Calculated properties

formula & symmetry & case & theory & remark & result & measured \\
\hline
thortveitite-type manganese pyroarsenate & - & - & r²SCAN & not the ground state & theoretical band-gap energy 1.1 eV & - \\
Mo3W2Al & #123 & - & r²SCAN & - & density of electronic states g(E) within roughly 0.2 eV on either side of the Fermi level 0.947 states/eV per atom; isotropically averaged Drude plasma energy 3.999 eV; Drude plasma frequency for light polarized in the basal plane 4.500 eV; ωp ∥ c 2.732 eV; directionally averaged resistivity–mean free path product 11.10 10⁻¹⁶ Ω m²; product of resistivity and electron mean free path in the ab plane 8.718 10⁻¹⁶ Ω m² & - \\
CuAgZnSiSe4 & #82 & - & GGA-PBEsol & - & isotropic aggregate VS 2.060 km/s; ΘD (elastic) 245.6 K & - \\
TiCd2 & #191 & - & r²SCAN & doubtful: the cells may be in different spin or electronic states, so their differences needn't come from the stated change & isotropically averaged Drude plasma energy 3.911 eV; Drude plasma frequency for light polarized in the basal plane 3.100 eV; ωp ∥ c 5.163 eV; directionally averaged resistivity–mean free path product 13.17 10⁻¹⁶ Ω m²; product of resistivity and electron mean free path in the ab plane 16.57 10⁻¹⁶ Ω m²; (ρλ)_c 9.343 10⁻¹⁶ Ω m² & - \\
tetragonal hafnium dihydride & - & - & PET-OMAD-S (machine-learned potential) & - & volume per atom 8 A^3/atom & volume 8.77 Å³/atom (diffraction) \\
Ba2N2H & #15 & (001) plane strained biaxially by +2%, remaining dimensions unchanged & GGA-PBEsol & - & wavenumber of the lowest-lying optical phonon at the Brillouin zone centre (negative if imaginary) 54.19 cm⁻¹ & - \\
Si2CN4 & #41 & -0.5% isotropic strain within the (001) plane & HSE06+BSE & - & Eb (lowest direct exciton) 1.411 eV; n_BSE(589 nm) 1.880 & - \\
InAl2N3 & #44 & +1.2% isotropic strain within the (001) plane & HSE & - & theoretical band-gap energy 3.0 eV & - \\
CaClI & #12 & uniaxially strained by -1.5% along [001] & HSE06+D3 & - & volume per atom 36 A^3/atom & - \\
tantalum digermanide & #139 & - & GGA-PBEsol & without LO-TO splitting & maximum zone-center phonon frequency (no LO-TO splitting) 226 cm⁻¹ & - \\
ScAlWO6 & #149 & - & GGA-PBEsol & - & ΘD (elastic) 584.1 K & - \\
IrN2 & P21/c & - & HSE & - & minimum first-shell distance around N 1.415 Å; longest N bond length in the first coordination shell 1.415 Å & - \\
MgRh2NiC & #123 & (110) plane strained biaxially by -2.4%, remaining dimensions unchanged & GGA-PBEsol & without LO-TO splitting & maximum zone-center phonon frequency (no LO-TO splitting) 663 cm⁻¹ & - \\
SnPbHgO2Cl2 & #8 & - & mBEEF & - & E_form -1.1 eV/atom & - \\
BaSnBiTaO6 & #8 & - & HSE & - & volume per atom 16 A^3/atom & - \\
W7Ir & #12 & - & SevenNet-0 (machine-learned potential) & - & arithmetic mean of the Voigt and Reuss shear moduli 39.92 GPa; VRH Young's modulus 115.0 GPa; ν_VRH 0.440; longitudinal sound velocity vl (polycrystalline) 4.421 km/s; isotropic aggregate VS 1.443 km/s; ΘD (elastic) 194.0 K & - \\